Within MACE-MPA-0 (machine-learned potential), bismuth aluminum iron oxide (Bi<sub>2</sub>AlFeO<sub>6</sub>) in R3, rhombohedral (-3% [0001] uniaxial strain) (remark: not the ground state) is found to have a volume of 12.1 Å³/atom.
lead zinc selenide (PbZn<sub>4</sub>Se<sub>5</sub>) in I4/mmm, tetragonal (at p = 4.5 GPa) was studied in DFT (PBE), where its volume equals 20.4 Å³/atom.
Within DFT (LDA), SrCdO2 in R-3m is found to have a volume of 14.2 Å³/atom.
Within PBE+D3, InCuP<sub>2</sub>O<sub>6</sub> in C2, monoclinic is found to have a volume of 12.0 Å³/atom.
Within DFT (PBEsol), tungsten phosphide (WP<sub>2</sub>) in C2/m, monoclinic (+1% [001] uniaxial strain) is found to have a volume of 14.5 Å³/atom. When unstrained WP2 (C2/m) is measured, the volume is 14.60 Å³/atom (diffraction).
w-BN in P6<sub>3</sub>mc, hexagonal (+2% [1-100] uniaxial strain) was studied in DFT (PBEsol), where its volume equals 6.0 Å³/atom. In the lab, unstrained BN (F-43m) shows a volume of 5.91 Å³/atom (diffraction).
Within MACE-MPA-0+D3(BJ) (machine-learned potential), defect chalcopyrite HgGa<sub>2</sub>Te<sub>4</sub> in I-4, tetragonal is found to have a volume of 31.7 Å³/atom.
Ni<sub>2</sub>Pt<sub>2</sub>GeSi<sub>3</sub> in Pm, monoclinic (at p = 7.5 GPa) was studied in DFT (PBE), where its volume equals 13.7 Å³/atom.